Computed values

compound & symmetry & case & functional & remark & E$_{form}$ [eV per atom] & measured \\
\hline
Sr$_{2}$CaReS$_{6}$ & I4/m & - & revPBE & doubtful: it includes the strain energy of another functional's geometry & -1.09 & - \\
SnSSe & Cm & - & PBEsol+D3(BJ) & - & -0.52 & - \\
In2GaSb3 & Pm & - & SevenNet-l3i5 (machine-learned potential) & - & -0.12 & - \\
Fe$_{2}$PCl & P4mm & two-dimensional crystal, 1 monolayer & rev-vdW-DF2 & - & -0.06 & - \\
InGaO3 & R32 & - & DFT (PBEsol) & - & -1.77 & - \\
ordered Hf$_{0.125}$Zr$_{0.125}$Ti$_{0.75}$N & Amm2 & - & DFT (PBE) & - & -1.71 & - \\
ordered InSe$_{0.25}$S$_{0.75}$ & R3m & - & PBE+D3(BJ) & - & -0.56 & - \\
Mg$_{6}$SiSn$_{2}$ & Immm & - & DFT (PBEsol) & - & -0.19 & - \\
RuFe2Pd & P4/mmm & - & DFT (PBEsol) & not the ground state & 0.19 & - \\
CsSb$_{2}$S$_{4}$ & P$\bar{1}$ & - & DFT (PBE) & - & -0.53 & - \\
gamma''-FeN & - & - & revPBE & doubtful & -0.11 & - \\
SnPb$_{3}$C$_{2}$Ge$_{2}$ & R3m & - & PET-MAD-S 1.6 (machine-learned potential) & - & 0.93 & - \\
ordered Mg$_{0.5}$Zn$_{1.5}$SnO$_{4}$ & R$\bar{3}$m & - & r2SCAN+D3(BJ)-ATM & - & -1.86 & - \\
Hf$_{3}$W$_{3}$C$_{5}$ & Cm & - & revPBE & doubtful: it includes the strain energy of another functional's geometry & -0.51 & - \\
Ca2AuN & Cmcm & - & WC & - & -1.00 & - \\
PdSn$_{4}$ & Ccce & - & DFT (PBE) & - & -0.23 & formation enthalpy -135 kJ/mol \\
In3Al2AsSb4 & R3m & - & DFT (PBEsol) & - & -0.09 & - \\
Ca2MgNi3H9 & P-3m1 & - & revPBE & - & -0.35 & - \\
ordered Sn$_{0.5}$Ge$_{0.5}$Sb$_{2}$Te$_{4}$ & Cm & - & PBE+D3(BJ) & - & -0.14 & - \\
ordered Cd$_{0.75}$Zn$_{0.25}$Se$_{0.75}$S$_{0.25}$ & Pm & - & PET-OMat-S+D3(BJ) (machine-learned potential) & - & -0.61 & - \\
ordered Ge$_{0.25}$Sn$_{0.25}$Si$_{0.5}$O$_{2}$ & Immm & - & DFT (r2SCAN) & doubtful: it includes the strain energy of another functional's geometry & -2.30 & - \\
beta-Ge3N4 & P63/m & - & PBE+D3(BJ) & doubtful: it includes the strain energy of another functional's geometry & -0.04 & Ge3N4 (phase not stated): formation enthalpy -15.7 kcal/mol (298 K) \\
BaCdOSe & Pm & - & PW91 & doubtful: it includes the strain energy of another functional's geometry & -1.65 & - \\
FeVO$_{3}$ & R3c & - & r2SCAN+rVV10 & - & -2.16 & - \\
In3Ga2P3As2 & Cm & - & PET-MAD-S 1.6 (machine-learned potential) & - & -0.40 & - \\
Hf$_{2}$ZrIn$_{3}$C$_{6}$ & P2/m & - & DFT (PBEsol) & - & 0.39 & - \\
Y6TaNbO14 & C2/m & - & MACE-MPA-0 (machine-learned potential) & - & -3.51 & - \\
HfTa4C5 & C2/m & - & PET-OMAD-S (machine-learned potential) & - & -0.78 & - \\
ordered Na$_{0.5}$Li$_{1.5}$S$_{3}$ & Cm & - & DFT (PBEsol) & - & -0.73 & - \\
Ru2Al3 & I4/mmm & - & DFT (PBE) & doubtful: it includes the strain energy of another functional's geometry & -0.69 & - \\
ordered Sn$_{0.0625}$Ge$_{0.0625}$Si$_{0.875}$ & Amm2 & - & DFT-LDA & doubtful: it includes the strain energy of another functional's geometry & 0.05 & - \\
ordered Ta$_{0.75}$Nb$_{0.25}$As$_{0.75}$P$_{0.25}$ & C2 & - & DFT (PBE) & - & -0.66 & - \\